Computed values

crystal & space group & case & method & remark & result & lab value \\
\hline
Al1 Co2 Ni1 & Fm$\bar{3}$m, #225 & at 6 GPa & SevenNet-l3i5 (machine-learned potential) & without LO-TO splitting & top zone-centre optical mode 348 cm-1 & - \\
Li2 S1 & Fm$\bar{3}$m, #225 & at 4 GPa & r2SCAN+rVV10 & - & cell volume per atom 14.1 Å³ per atom & Li2 S1 (Fm-3m) at ambient pressure: volume = 15.62 Å³/atom (diffraction) \\
Nb1 S2 Te2 W1 & - & two-dimensional crystal & GGA-PBEsol & - & electronic DOS in a window of about ±0.2 eV centered on the Fermi energy 0.644 states/eV per atom & - \\
Hg2 Se1 Te1 & R3m, #160 & - & LDA & - & cell volume per atom 31.0 Å³ per atom & - \\
h-BN & - & - & GGA-PBE & - & average electron effective mass 0.52 m0 & - \\
Hg1 O4 S1 & F$\bar{4}$3m, #216 & - & MACE-MPA-0 (machine-learned potential) & without LO-TO splitting & top zone-centre optical mode 1044 cm-1 & - \\
Al2 In1 N5 Sc2 & R$\bar{3}$m, #166 & -1% uniaxial strain along [0001] & MACE-MPA-0 (machine-learned potential) & - & lowest optical-branch frequency at the BZ center (negative for an imaginary mode) 100.5 cm-1 & - \\
FePtNi & P3m1 & +2% biaxial strain in the (0001) plane & GGA-PBEsol & - & electronic DOS in a window of about ±0.2 eV centered on the Fermi energy 0.913 states/eV per atom; ⟨v$_{F}$⟩ 3.816 10⁵ m/s; spin polarisation near the Fermi level -59.38 %; maximum site-projected spin moment 2.847 Bohr magnetons; E(ε) − E(0) 12.94 meV per atom; average in-plane stress (tensile positive) 8.313 GPa & - \\
MnSe & P63/mmc & - & r²SCAN & - & magnetic moment 0.00 μB/atom & - \\
C1 Ge2 Si2 Sn1 & Cm, #8 & +2.4% biaxial strain in the (001) plane & rSCAN & doubtful & electronic DOS in a window of about ±0.2 eV centered on the Fermi energy 0.108 states/eV per atom & - \\
C5 Nb1 Ta2 Ti2 & R3m, #160 & -2.25% uniaxial strain along [0001] & r²SCAN & - & unit cell dimension a 3.144 Å; unit-cell parameter c 37.38 Å; crystallographic density D$_{x}$ 9.503 g/cm³; average distance from each atom to its closest neighbor 2.195 Å; d$_{min}$(C–first shell) 2.177 Å; distance from C to its farthest first-shell neighbor 2.229 Å & - \\
Li1 Na1 Nb1 O6 Ta1 & R3, #146 & +3% biaxial strain in the (11-20) plane, other dimensions held & GGA-PBE & - & average distance from each atom to its closest neighbor 1.966 Å; d$_{min}$(Li–first shell) 2.081 Å; distance from Li to its farthest first-shell neighbor 2.653 Å & - \\